Calculated properties

Task: estimate the PBEsol result for monoclinic KO3Cl(010) (5.6 Å film).
Answer: valence band maximum below the vacuum level 6.91 eV

Task: estimate the r2SCAN result for the (100) surface of Cu2CdTiS4 (space group I-42m) (8.2 Å film).
Answer: electron affinity χ 5.57 eV

Task: estimate the PBE+D3(BJ) result for the point defect Zn_Al (site 3 of 3) in indium gallium aluminum arsenide (InGaAl3As5) (space group R3m, no. 160) (1 in 12) (remark: doubtful: it includes the strain energy of another functional's geometry).
Answer: energy of substitution 1.02 eV

Task: estimate the PBE result for zinc-blende ZnS(110) (space group F-43m, no. 216) (9.5 Å film).
Answer: valence band maximum below the vacuum level 6.00 eV
As measured, the (110) surface of ZnS (F-43m) has an ionisation energy of 7.5 eV ((110) face, photoemission).

Task: estimate the LDA result for a neutral Te-on-Se antisite (site 1 of 2) in In4TeSe2S (space group P3m1) (32-atom cell, from the pure elements).
Answer: E_form 0.42 eV

Task: estimate the PBE result for KNaTe (space group F-43m).
Answer: density ρ 2.640 g/cm³, mean nearest-neighbour (NN) spacing 3.384 Å, average distance from K to its 4 nearest neighbors 3.384 Å and average distance from Na to its 4 nearest neighbors 3.384 Å

Q: What does PBE+D3(BJ) give for BiSbTe3 (space group R3m, no. 160)?
A: The volume per atom is 32.5 Å³/atom.

Task: estimate the PBEsol result for sodium tantalum niobium oxide (Na2TaNbO6) (space group P4/mmm, no. 123).
Answer: compression modulus 201 GPa